Computed values

Within evGW@r²SCAN, Cd<sub>2</sub>MgS<sub>2</sub>Te (P3m1) (under an applied pressure of 6 GPa) is found to have a theoretical E<sub>g</sub> of 1.41 eV.
NaLaPbSeTe<sub>2</sub> (Cmcm) was studied in DFT (r2SCAN), where its theoretical E<sub>g</sub> equals 1.44 eV.
RuPdCaSiGe (C222<sub>1</sub>) was studied in AM05, where its theoretical E<sub>g</sub> equals 0.00 eV.
Within WC, MgCa<sub>2</sub>Te<sub>3</sub> (P-3m1) is found to have a theoretical E<sub>g</sub> of 1.60 eV.
bismuthinite (bismuth trisulfide) was studied in r²SCAN+D3(BJ), where its theoretical E<sub>g</sub> equals 1.65 eV. Measurements on it find a band gap of 1.3 eV (298 K).
1T-silicon ditelluride (P-3m1) (uniaxially strained by -2% along [11-20]) was studied in r²SCAN+D3(BJ), where its theoretical E<sub>g</sub> equals 0.00 eV.
NbTi<sub>4</sub>C<sub>4</sub> (I4/m) was studied in r²SCAN+SOC, where its theoretical E<sub>g</sub> equals 0.00 eV.
rutile SnO2 (P42/mnm) (+1% biaxial strain in the (100) plane) was studied in hybrid DFT (HSE06), where its theoretical E<sub>g</sub> equals 2.68 eV. Measurements on unstrained SnO2 (P42/mnm) find a band gap of 3.6 eV (bulk).
chalcopyrite ZGP (I-42d) was studied in AK13, where its theoretical E<sub>g</sub> equals 1.95 eV. Experiment gives ZnGeP2 (I-42d) a band gap of 2.0 eV (single crystal, absorption edge and electroreflectance).
Within hybrid DFT (HSE06), Cd<sub>2</sub>MgBeTe<sub>4</sub> (P-42m) is found to have a theoretical E<sub>g</sub> of 2.34 eV.
Ta<sub>3</sub>TiSi<sub>2</sub> (Fmm2) (ε<sub>biax</sub> = +0.5% in the (001) plane) was studied in optB88-vdW, where its theoretical E<sub>g</sub> equals 0.00 eV.
spinel CdIn2O4 (Fd-3m) (-0.5% uniaxial strain along [001]) was studied in MGGAC, where its theoretical E<sub>g</sub> equals 1.88 eV.
PbBrI (P2<sub>1</sub>/m) (ε<sub>biax</sub> = -1% in the (100) plane) was studied in hybrid DFT (HSE06), where its theoretical E<sub>g</sub> equals 3.20 eV.
ReCaF<sub>6</sub> (R-3) was studied in HSEsol, where its theoretical E<sub>g</sub> equals 3.87 eV.
Within rev-vdW-DF2, In<sub>7</sub>P<sub>2</sub>As<sub>2</sub>Sb<sub>3</sub> (R3m) (uniaxially strained by -2.4% along [0001]) is found to have a theoretical E<sub>g</sub> of 0.00 eV.
Within HSEsol, Sn<sub>4</sub>CuCo (P4/mmm) is found to have a theoretical E<sub>g</sub> of 0.00 eV.
IrSbS (P2<sub>1</sub>3) (lattice parameters set to CoSbS values) was studied in HLE17, where its theoretical E<sub>g</sub> equals 1.48 eV.
Within hybrid DFT (HSE06), Bi<sub>2</sub>Se<sub>3</sub> (bismuth triselenide) (P2<sub>1</sub>/m) is found to have a theoretical E<sub>g</sub> of 1.18 eV. As measured, Bi2Se3 (R-3m) has a band gap of 0.3 eV (298 K).
Within DD-RSH-CAM, zinc-blende beryllium selenide (ε<sub>biax</sub> = -0.8% in the (110) plane) is found to have a theoretical E<sub>g</sub> of 3.84 eV. When unstrained BeSe (F-43m) is measured, the band gap is 4.2 eV.
Bi2In2S5O (P1) (-2.25% biaxial strain in the (010) plane) was studied in mTASK, where its theoretical E<sub>g</sub> equals 2.11 eV.
Within r²SCAN+D3(BJ), 3R-TaS2 (R3m) is found to have a theoretical E<sub>g</sub> of 0.00 eV.
Within hybrid DFT (HSE06), Sn<sub>8</sub>AgIn (C222) (lattice parameters set to AgAuSn<sub>8</sub> values) is found to have a theoretical E<sub>g</sub> of 0.00 eV.
MnWO4 (P-1) (on the lattice of CuWO4) was studied in hybrid DFT (HSE06), where its theoretical E<sub>g</sub> equals 2.87 eV.
Within DD-PBE0, Rb<sub>2</sub>AsF<sub>5</sub> (I4mm) (lattice parameters set to Cs<sub>2</sub>AsF<sub>5</sub> values) is found to have a theoretical E<sub>g</sub> of 9.25 eV.
Within DFT (r2SCAN), RbSnBr<sub>3</sub> (rubidium tin tribromide) (R-3c) is found to have a theoretical E<sub>g</sub> of 1.16 eV.
Na<sub>2</sub>B<sub>2</sub>ZrO<sub>6</sub> (R-3m) was studied in hybrid DFT (HSE06), where its theoretical E<sub>g</sub> equals 5.15 eV.
rock-salt silver(I) iodide was studied in GW (G₀W₀@HSE06), where its theoretical E<sub>g</sub> equals 2.07 eV. In the lab, AgI (P63mc) shows a band gap of 2.8 eV.
PbBaBO<sub>3</sub>Br (P3) (ε<sub>biax</sub> = -2.4% in the (0001) plane) was studied in DFT-PBEsol, where its theoretical E<sub>g</sub> equals 3.89 eV.
Within EV93, CdHgZn2Se4 (R3m) is found to have a theoretical E<sub>g</sub> of 0.68 eV.
Pd<sub>3</sub>Se<sub>2</sub> (R32) was studied in HSE03, where its theoretical E<sub>g</sub> equals 0.00 eV.
InTl<sub>2</sub>Sc<sub>3</sub>Se<sub>6</sub> (C2/m) was studied in DFT (r2SCAN), where its theoretical E<sub>g</sub> equals 0.69 eV.
SnIrBaO<sub>6</sub> (P312) was studied in rev-vdW-DF2 (remark: not the ground state), where its theoretical E<sub>g</sub> equals 0.00 eV.